Crystal; Space group; Case; Functional; Remark; Result; experiment
TaW5As6; Amm2, No. 38; -; DFT-HSE06; doubtful: it includes the strain energy of another functional's geometry; heat of formation 0.04 eV atom⁻¹; -
MgTeMoO6; P2_12_12, No. 18; -; r2SCAN+rVV10; -; volume per atom 12.9 A^3/atom; volume 13.12 Å³/atom (296 K, diffraction)
2H-VSe2; P6_3/mmc, No. 194; two-dimensional structure, N = 3 layers; r2SCAN+D3(BJ)-ATM; -; electron affinity (EA) 5.30 eV; -
HfZr2MoN4; P3m1, No. 156; C_N (next to 3 Hf and 3 Mo), substitution level 1/16; optB88-vdW; doubtful: it includes the strain energy of another functional's geometry; ΔE_sub 0.90 eV; -
Y2RuIr3Si4; P-4m2; Sn substituting for Si (site 2 of 3), 1 in 16; rMS-RPBEl; -; density of states N(E) averaged over approximately E_F ± 0.4 eV 0.485 states/eV per atom; -
GaAl3Sb4; Cc; neutral Al vacancy (site 3 of 3), 32-atom cell; DFT-HSE06; -; "calculated largest energy gap near the Fermi level 1.101 eV; calculated gap between the highest occupied and lowest unoccupied levels 0.000 eV"; -
IrAl6Si2; P31m; Ag substituting for Ir, 1 in 6; HISS; doubtful; density of states N(E) averaged over approximately E_F ± 0.4 eV 0.208 states/eV per atom; -
SnAl2O4; Ama2, No. 40; Cu_i[0], cell size N_atoms = 42; DFT-HSE06; -; maximum change in position of a host atom 0.109 Å; -
MgLaPt4Al2; R-3m; neutral Pt interstitial, 32-atom cell, from the pure elements; MS-B86bl; doubtful: it includes the strain energy of another functional's geometry; formation energy 0.38 eV; -
SrPtAuSn2; -; (100) film, about 9 Å thick (on the ordered crystal's own axes), with Pb for the outermost Sn; WC; -; workfunction 3.59 eV; -
Ba2LaRuO6; R-3, No. 148; V_O[0], cell size N_atoms = 30; DFT-HSE06; "not the ground state; doubtful"; calculated largest energy gap near the Fermi level 0.370 eV; -
Cr3Ir; Pm-3n, No. 223; Ta_Cr, substitution level 1/24; DFT-PBEsol; -; ΔE_sub -0.15 eV; -
Hf5C4N; C2/m, No. 12; Ti_Hf (site 1 of 3), substitution level 1/15; DFT-r2SCAN; -; ΔE_sub 0.58 eV; -
RhSn2; -; (101) film, about 11 Å thick, with Ga for the outermost Sn; HSEsol; -; workfunction 4.65 eV; -
Cd2Zn4S3Se3; Pm, No. 6; V_S[0] (site 2 of 3), cell size N_atoms = 24; optB88-vdW; -; "calculated largest energy gap near the Fermi level 1.270 eV; calculated gap between the highest occupied and lowest unoccupied levels 1.270 eV"; -
Ba3MgGe2; Ibam, No. 72; (0 1 0) slab, 15.3 Å thick; DFT (LDA); doubtful: it includes the strain energy of another functional's geometry; specific surface energy 0.47 J m⁻²; -